Simulation summary

In32P31Si [P-43m]
functional: r2SCAN+rVV10
V/N: 25.6 Å3/atom

ordered CuGaTe1.5S0.5 [C2]
functional: r2SCAN+rVV10
V/N: 24.6 Å3/atom

CdIn2S4 [I-4]
functional: r2SCAN+rVV10
V/N: 25.5 Å3/atom
observed: CdIn2S4 (Fd-3m): volume = 22.48 Å³/atom (diffraction)

InGa26N27 [Fm-3m]
functional: r2SCANh
V/N: 9.4 Å3/atom

Ga8O19Sr8 [Cm]
functional: HSE06
V/N: 13.6 Å3/atom

Ba2MgH6 [P-3m1]
functional: HSE06
V/N: 14.0 Å3/atom

AuHg4I2 [I4/mmm]
functional: r2SCAN+rVV10
V/N: 33.0 Å3/atom

Mn2N3Na [Cmc2_1]
functional: r2SCAN
V/N: 12.2 Å3/atom

FeMg3O4 [C2/m]
functional: r2SCAN+U+rVV10
V/N: 9.5 Å3/atom

CuO8W2Y [P2/c], treated as non-magnetic
functional: HSE06
V/N: 12.4 Å3/atom
observed: CuO8W2Y (P2/c): volume = 12.21 Å³/atom (diffraction)

AlTaO4 [C2/m]
functional: r2SCAN
V/N: 11.8 Å3/atom
observed: volume = 11.73 Å³/atom (diffraction)

I3La4P2 [P-3m1]
functional: r2SCAN+rVV10
V/N: 33.3 Å3/atom

BPd5 [C2/m]
functional: r2SCAN
V/N: 13.9 Å3/atom

Cl2HHo [P6_3/mmc]
functional: r2SCAN+rVV10
V/N: 19.1 Å3/atom

Co8Fe [I4/mmm]
functional: r2SCAN
V/N: 11.0 Å3/atom

Hf12N7Zr [R-3]
functional: r2SCAN
V/N: 15.1 Å3/atom